DFT results

crystal, symmetry, case, functional, remark, result, measured
Zr2AlSi2, C2/c, -, PBEsol, -, formation energy -0.81 eV/atom, -
cubic HfGe, "Fm3̄m, no. 225", "neutral vacant Hf site (Va(Hf)), cell size N_atoms = 32", r²SCAN, -, N(E) within ~0.4 eV of E_F 0.281 states/eV per atom, -
rhombohedral RbNbCl₆, "R3̄, no. 148", "(112̄0) surface, 4.7 Å slab", HSE06, -, ionization energy 8.39 eV, -
Y5TeSe5, C2/m, -, SevenNet-0 (machine-learned potential), -, modulus of rigidity (Hill average) 28.52 GPa; Young's modulus (Voigt–Reuss–Hill average) 74.52 GPa; Hill-averaged Poisson ratio 0.307; aggregate compressional wave velocity V_P 4.351 km/s; transverse wave speed c_T in a polycrystalline solid 2.298 km/s; θ_D^el 254.8 K, -
Ba2SrNBi, P4/mmm, "neutral Li interstitial, 30-atom cell, from the pure elements", HSE06, doubtful: it includes the strain energy of another functional's geometry, defect formation energy 1.02 eV, -
YNbSi, P4/nmm, "(001) surface, 15.4 Å film", SCAN+rVV10, -, N(E) within ~0.2 eV of E_F 0.813 states/eV per atom, -
YNp3H8, Pm-3m, -, PBEsol, -, volume 11.5 Å³ per atom, -
Rb2Pt3S4, Fmmm, "(110) surface, 5.5 Å film", HISS+SOC, -, calculated band-gap energy 1.34 eV, -
trigonal Sr₂OsO₆, "P3̄, no. 147", "neutral vacant O site (Va(O)), 27 atoms per supercell, pure elements as reference", PBEsol, -, defect formation energy 1.32 eV, -
orthorhombic BaCa₂ZnSe₄, "Cmcm, no. 63", "Ba-site Lu (Lu(Ba)), 16.7% Lu substitution", HSE06, -, calculated widest DOS gap near the Fermi level E_F 2.157 eV; calculated occupied-unoccupied gap 0.000 eV, -
cubic WRuGe₂, "Fm3̄m, no. 225", -, PBEsol, -, formation energy 0.13 eV/atom, -
hexagonal La₃Y₂Sn₃, "P6₃/mcm, no. 193", "neutral vacant La site (Va(La)), 32 atoms per supercell, pure elements as reference", PET-OMAD-S (machine-learned potential), -, defect formation energy 1.84 eV, -
monoclinic Cd₄HgSeTe₄, "Cm, no. 8", "(010) surface, 4.5 Å slab", HSE06, -, surface energy σ 0.16 J m⁻², -
orthorhombic LiCNS, "Pnma, no. 62", "(010) surface, 3.6 Å slab", r²SCAN, -, electron affinity χ 1.70 eV, -
rhombohedral CsIBr₂, "R3̄m, no. 166", "(112̄0) surface, 12.8 Å slab", r²SCAN+SOC, doubtful: it includes the strain energy of another functional's geometry, surface energy σ 0.09 J m⁻², -
rhombohedral Hf₂C, "R3̄m, no. 166", "(101̄1) surface, 11.1 Å slab", LDA, -, N(E) within ~0.2 eV of E_F 0.637 states/eV per atom, -
TaMoN2, P-6m2, -, r²SCAN, -, N(E) within ~0.2 eV of E_F 0.357 states/eV per atom, -
orthorhombic Nb₂WReSe₈, "Pmm2, no. 25", "neutral Re-on-Nb antisite (Re(Nb)) (site 2 of 2), cell size N_atoms = 24", r²SCAN+rVV10, doubtful, N(E) within ~0.4 eV of E_F 0.288 states/eV per atom; spin polarization near E_F 5.31 %; total magnetization of the cell 1.264 μ_B, -
n = 2 Ruddlesden–Popper Sr₃Ti₂O₇, -, "Ti-site Si (Si(Ti)), 1/8 substitution", HSE06, -, calculated widest DOS gap near the Fermi level E_F 3.373 eV; calculated occupied-unoccupied gap 3.373 eV, "undoped Sr3Ti2O7 (I4/mmm): band gap 3.44 eV (powder, 295 K, diffuse reflectance)"
CuAu-type CuInS₂, -, "In-site Zn (Zn(In)), 1/8 substitution", r²SCAN+rVV10, -, substitution energy -0.06 eV, -
monoclinic Sr₂Ca₄SeTe₅, "C2/m, no. 12", -, PET-MAD-S 1.6+D3(BJ) (machine-learned potential), -, transverse wave speed c_T in a polycrystalline solid 2.394 km/s; θ_D^el 248.1 K, -
FeSi-type PdAl, -, "(110) surface, 13.7 Å slab", r²SCAN, -, N(E) within ~0.2 eV of E_F 0.346 states/eV per atom, -
monoclinic In₄Ga₄P₇As, "Cm, no. 8", -, r²SCAN, -, calculated widest DOS gap near the Fermi level E_F 1.003 eV; calculated occupied-unoccupied gap 1.003 eV, -
Sc2Ti2Sn2O, I4/mmm, "(100) surface, 6.2 Å film", r²SCAN, -, electron work function 3.73 eV, -